Calculated properties

formula & space group & system & observed & method & remark & result \\
\hline
Pd8InSn2 & #71 & - & - & PBEsol & - & DOS near E_F (about ±0.4 eV) 0.343 states/eV per atom \\
Hf3Mo2Pd(010) surface & #65 & film thickness 6.9 Å & - & PBEsol & - & workfunction 4.6 eV \\
CoPtF6 & #163 & V_{Co}^{0} defect, pure-element reservoirs, 48-atom supercell & - & HSE06 & doubtful: it includes the strain energy of another functional's geometry & formation energy 7.9 eV \\
Pd2NiAu3Sn6(110) surface & #12 & film thickness 8.1 Å & - & HSE06 & - & workfunction 4.4 eV \\
Ba2ScP2 & #15 & V_{P}^{0} defect, cell size N_atoms = 30 & - & r2SCAN & - & maximum displacement of a host atom from its unrelaxed position 0.127 Å \\
Sc2S3 & C2/c & - & Sc2S3 (Fddd): band gap = 2.53 eV (powder, diffuse reflection spectroscopy) & r²SCAN+rVV10 & - & calculated largest energy gap near the Fermi level 1.274 eV; calculated energy gap between occupied and unoccupied states 1.274 eV \\
Ni2Si3 & #194 & - & - & r2SCAN & - & DOS near E_F (about ±0.4 eV) 0.264 states/eV per atom \\
Ti2TaRu6Al3 & P-3m1 & (10-10) surface, 3.7 Å film & - & HSE06 & - & calculated band gap 0.0 eV \\
orthorhombic copper metagermanate & - & Pt_{Ge} defect, substitution level 1/8 & undoped CuGeO3 (orthorhombic chain germanate, Pmma): band gap = 3.5 eV (optical absorption) & mBEEF & not the ground state; doubtful: the moment doesn't fit the electron count, so bands are partly filled on this k-mesh & calculated largest energy gap near the Fermi level 0.273 eV; calculated energy gap between occupied and unoccupied states 0.000 eV \\
Mg2NF & Fd-3m & - & Mg2NF (I41/amd): volume = 11.00 Å³/atom (diffraction) & SCAN+rVV10 & - & volume 11 Å3/atom \\
Ba3IrC3N3 & #176 & Pd_{Ir} defect, substitution level 1/4 & - & r2SCAN & - & length of lattice vector a 9.302 Å; unit-cell parameter c 5.800 Å; mean distance between the dopant and its 3 nearest neighbours 1.950 Å; change in cell volume per atom 0.874 % \\
SrGa3Al4 & #123 & Si_{Al} defect, substitution level 1/16 & - & r2SCAN & doubtful & substitutional energy 0.7 eV \\
Pt4SSe7 & #156 & P_{Se} defect (site 1 of 7), substitution level 1/21 & - & rVV10 & - & DOS near E_F (about ±0.4 eV) 0.272 states/eV per atom \\
Ag2CuAsS4 & #82 & Au_{Ag} defect (site 1 of 2), substitution level 1/8 & - & r²SCAN+rVV10 & - & calculated largest energy gap near the Fermi level 0.515 eV; calculated energy gap between occupied and unoccupied states 0.482 eV \\
Ta8Ru(110) surface & #139 & film thickness 20.7 Å & - & HSE06 & - & DOS near E_F (about ±0.2 eV) 0.719 states/eV per atom \\
TaWV2C4 & P2/m & - & - & PBEsol & - & DOS near E_F (about ±0.4 eV) 0.485 states/eV per atom \\
ZnN6 & C2 & - & - & SevenNet-0 (machine-learned potential) & - & isotropic shear modulus μ (Hill approximation) 6.57 GPa; modulus of elasticity (Hill average) 17.67 GPa; Hill-averaged Poisson ratio 0.345 \\
MnVCo4Sn6 & Immm & - & - & rMS-RPBEl & doubtful: it includes the strain energy of another functional's geometry & mixing energy relative to MnCo2Sn3 and VCo2Sn3 in the Cmmm structure -3.663 meV atom⁻¹ \\
Ga3BNAs3 & #1 & Ga_{As}^{0} defect (next to 4 Ga), cell size N_atoms = 32 & - & HSE06 & - & DOS near E_F (about ±0.4 eV) 0.091 states/eV per atom \\
BaCo2N2 & #140 & - & - & HISS+SOC & - & DOS near E_F (about ±0.2 eV) 0.068 states/eV per atom \\
Y4RhAl & F-43m & - & - & r2SCAN & - & length of lattice vector a 13.52 Å \\
CuAg3Mo2Te8 & F222 & - & - & SevenNet-0 (machine-learned potential) & doubtful: it includes the strain energy of another functional's geometry & formation enthalpy -0.1 eV per atom \\
ScIn3GaN5 & R3m & - & - & rMS-RPBEl & doubtful: it includes the strain energy of another functional's geometry & formation enthalpy -0.2 eV per atom \\
Al5NP3As & #44 & - & - & PET-OMat-S (machine-learned potential) & - & Debye temperature (elastic) 522.4 K \\